cubic AuVO3 (space group Pm-3m) by r2SCAN, from the Fermi surface -> ⟨ħω_p⟩ 1.43 eV
monoclinic Sr7Ge5N4 (space group P21/m) by r2SCAN+rVV10, from the Fermi surface -> ⟨ħω_p⟩ 2.09 eV
rhombohedral CaBi3O6 (space group R-3) by r2SCAN, from the Fermi surface -> ⟨ħω_p⟩ 2.72 eV
monoclinic Sc3AsSe (space group P21/m) by r2SCAN, from the Fermi surface -> ⟨ħω_p⟩ 2.15 eV
tetragonal tantalum disilicide (space group I4/mmm) by r2SCAN, from the Fermi surface -> ⟨ħω_p⟩ 5.88 eV [experiment: TaSi2 (P6222): plasma energy = 2.6 eV (Drude fit to optical constants)]
Pd2Si (space group Pnma) by r2SCAN, from the Fermi surface -> ⟨ħω_p⟩ 4.24 eV [experiment: Pd2Si (P-62m): plasma energy = 2.8 eV (Drude fit to optical constants)]
hexagonal AuZn2 (space group P-62m) by r2SCAN, from the Fermi surface -> ⟨ħω_p⟩ 6.95 eV
cubic Nb2WRe (space group Fm-3m) by r2SCAN, from the Fermi surface -> ⟨ħω_p⟩ 7.22 eV
tetragonal MgCdIn2 (space group I4/mmm) by r2SCAN+rVV10, from the Fermi surface -> ⟨ħω_p⟩ 9.24 eV
PdTe2 (space group P-3m1) by r2SCAN, from the Fermi surface -> ⟨ħω_p⟩ 5.58 eV [experiment: plasma energy = 4.5 eV (roughly, in the basal plane, at a low temperature, from the optical conductivity's spectral weight, on a single crystal)]
hexagonal Ta5CN4 (space group P-6m2) by r2SCAN, from the Fermi surface -> ⟨ħω_p⟩ 3.34 eV
rhombohedral TiWC2 (space group R-3m) by r2SCAN, from the Fermi surface -> ⟨ħω_p⟩ 5.69 eV
trigonal LuScTe2 (space group P-3m1) by r2SCAN, from the Fermi surface -> ⟨ħω_p⟩ 3.21 eV
hexagonal Sc2HfTi6 (space group P6/mmm) by r2SCAN, from the Fermi surface -> ⟨ħω_p⟩ 2.62 eV
1T-rhodium ditelluride (space group P-3m1) by r2SCAN, from the Fermi surface -> ⟨ħω_p⟩ 5.37 eV
Sc3Zr5Ti (space group P-62m) by r2SCAN, from the Fermi surface -> ⟨ħω_p⟩ 2.95 eV